{"compound": "AlLiO₃V", "space_group": "C2/m", "method": "DFT (r2SCAN)", "largest site-resolved magnetic moment [μ_B]": 2.06, "μ_0M_s [T]": 0.00, "lowest energy among non-FM spin configurations, referenced to FM [meV per magnetic atom]": -326}
{"compound": "chalcopyrite zinc silicon phosphide", "space_group": "I4̄2d", "method": "r2SCANh", "theoretical minimum direct band gap [eV]": 2.04, "ρ_calc [g/cm3]": 3.42, "expt.": "smallest direct gap 2.98 eV (chalcopyrite, A transition, pseudodirect material), density 3.39 g/cm³ (X-ray)"}
{"compound": "lakargiite (calcium zirconate)", "method": "DFT-PBE", "volume [Å^3/atom]": 13.1, "expt.": "volume 12.87 Å³/atom (diffraction)"}
{"compound": "CaGeMg₄Sb₂", "space_group": "R3̄m", "method": "DFT (r2SCAN)", "ρ_calc [g/cm3]": 3.64, "E_compound − E_competing phases [meV per atom]": 6, "cohesive energy per atom [eV/atom]": 2.92}
{"compound": "terbium(III) oxide", "space_group": "P6₃22", "method": "DFT (r2SCAN)", "ρ_calc [g/cm3]": 7.84, "E_compound − E_competing phases [meV per atom]": 427, "expt.": "Tb2O3 (Ia-3): density 7.87 g/cm³"}
{"compound": "Cl₄MoSr", "space_group": "P4/mmm", "method": "rev-vdW-DF2", "ρ_calc [g/cm3]": 3.31}
{"compound": "AsIrTe", "space_group": "Pca2₁", "method": "r2SCAN+rVV10", "net magnetic moment μ [μB per atom]": 0.00}
{"compound": "tetragonal inverse spinel magnesium orthostannate", "system": "gap: G0W0, wavelength: 589, thickness: 500", "method": "G₀W₀@r2SCAN", "theoretical G₀W₀ quasiparticle gap to which the spectrum is aligned [eV]": 5.79}
{"compound": "O₆Pd₂Te", "space_group": "P312", "method": "DFT (r2SCAN)", "largest site-resolved magnetic moment [μ_B]": 1.24, "μ_0M_s [T]": 0.00, "lowest energy among non-FM spin configurations, referenced to FM [meV per magnetic atom]": -50.8}
{"compound": "NiAs-type titanium monosulfide", "system": "spin-unpolarized", "method": "DFT-PBE", "volume [Å^3/atom]": 14.9, "expt.": "TiS (P63/mmc): volume 15.18 Å³/atom (diffraction)"}
{"compound": "BiCePd₆", "space_group": "I4mm", "method": "DFT (r2SCAN)", "ρ_calc [g/cm3]": 11.67, "E_compound − E_competing phases [meV per atom]": 5, "cohesive energy per atom [eV/atom]": 4.39, "density of states at the Fermi level [per eV per atom]": 0.49}
{"compound": "Li2MgF4", "space_group": "P4122", "method": "the RPA on the volume (on PBEsol's orbitals)", "RPA equilibrium volume [Å^3/atom]": 10.07}
{"compound": "SnGeSeS", "space_group": "R3m", "method": "r2SCAN+rVV10", "theoretical minimum direct band gap [eV]": 0.34}
{"compound": "Ba₃Cs₂S₄", "space_group": "C2/m", "method": "r2SCAN+rVV10", "theoretical minimum direct band gap [eV]": 2.06}
{"compound": "NaEuSnBi", "space_group": "Amm2", "method": "DFT (r2SCAN)", "net magnetic moment μ [μB per atom]": 0.00}
{"compound": "AsLiPt", "space_group": "P6₃/mmc", "method": "the learned potential PET-MAD, at its own relaxed structure and not DFT's", "MLIP-relaxed volume [Å^3/atom]": 15.22, "MLIP formation energy (MLIP-relaxed structures) [eV/atom]": -0.613, "machine-learned force field energy above the hull of competing phases at MLFF-optimised geometries [meV per atom]": 89}
{"compound": "Mo₆PaS₈", "space_group": "R3̄", "method": "DFT (r2SCAN)", "remark": "the magnetic order is undecided", "largest site-resolved magnetic moment [μ_B]": 0.92, "μ_0M_s [T]": 0.04, "lowest energy among non-FM spin configurations, referenced to FM [meV per magnetic atom]": 2}
{"compound": "MoNTa", "space_group": "P4/nmm", "method": "DFT (r2SCAN)", "ρ_calc [g/cm3]": 13.06, "cohesive energy per atom [eV/atom]": 7.01, "density of states at the Fermi level [per eV per atom]": 0.23}
{"compound": "Ba₅PdTl₂", "space_group": "Fmmm", "method": "DFT (r2SCAN)", "ρ_calc [g/cm3]": 5.93, "E_compound − E_competing phases [meV per atom]": 22, "cohesive energy per atom [eV/atom]": 2.74, "density of states at the Fermi level [per eV per atom]": 0.65}
{"compound": "CoLaNS", "space_group": "P6₃mc", "method": "r2SCAN+rVV10", "largest site-resolved magnetic moment [μ_B]": 2.09, "μ_0M_s [T]": 0.00, "lowest energy among non-FM spin configurations, referenced to FM [meV per magnetic atom]": -31}
{"compound": "HgO₄Tl₆", "space_group": "P3̄m1", "method": "r2SCAN+rVV10", "E_form [eV/atom]": -0.64}
{"compound": "forsterite (Mg2SiO4)", "space_group": "Pnma", "method": "an optimally tuned hybrid", "theoretical band gap [eV]": 8.65, "expt.": "band gap 8.8 eV (forsterite, 298 K, approximate value)"}
{"compound": "Ge₁₁Mg₂O₃₀Pb₆", "space_group": "P3", "method": "r2SCAN+rVV10", "volume [Å^3/atom]": 12.8}
{"compound": "K2YCuSb2", "space_group": "P-4m2", "method": "DFT (r2SCAN)", "net magnetic moment μ [μB per atom]": 0.00}
{"compound": "AsF₄LaMn₂", "space_group": "I4̄m2", "method": "r2SCAN+U", "theoretical minimum direct band gap [eV]": 1.29}
{"compound": "HfIr₂Zn", "space_group": "Fm3̄m", "method": "DFT (r2SCAN)", "net magnetic moment μ [μB per atom]": 0.00}
{"compound": "K6Sb7As7", "space_group": "P3", "method": "DFT-PBE", "ρ_calc [g/cm3]": 3.21, "E_compound − E_competing phases [meV per atom]": 17, "cohesive energy per atom [eV/atom]": 2.55}
{"compound": "Sr2CoReO6", "space_group": "I4/m", "method": "DFT-PBE", "net magnetic moment μ [μB per atom]": 0.00}
{"compound": "mercury(II) bromide iodide", "space_group": "Pc", "method": "r2SCAN+D4", "ρ_calc [g/cm3]": 6.12}
{"compound": "B₆GdZr₂", "space_group": "P6/mmm", "method": "DFT (r2SCAN)", "modulus of rigidity (G) [GPa]": 209, "tensile modulus [GPa]": 472}
{"compound": "BiI₆La₂Li", "space_group": "Cm", "method": "r2SCAN+D4", "ρ_calc [g/cm3]": 5.12}
{"compound": "Be₃CuS₄", "space_group": "I4̄2m", "method": "hybrid DFT (HSE06)", "theoretical band gap [eV]": 0.00}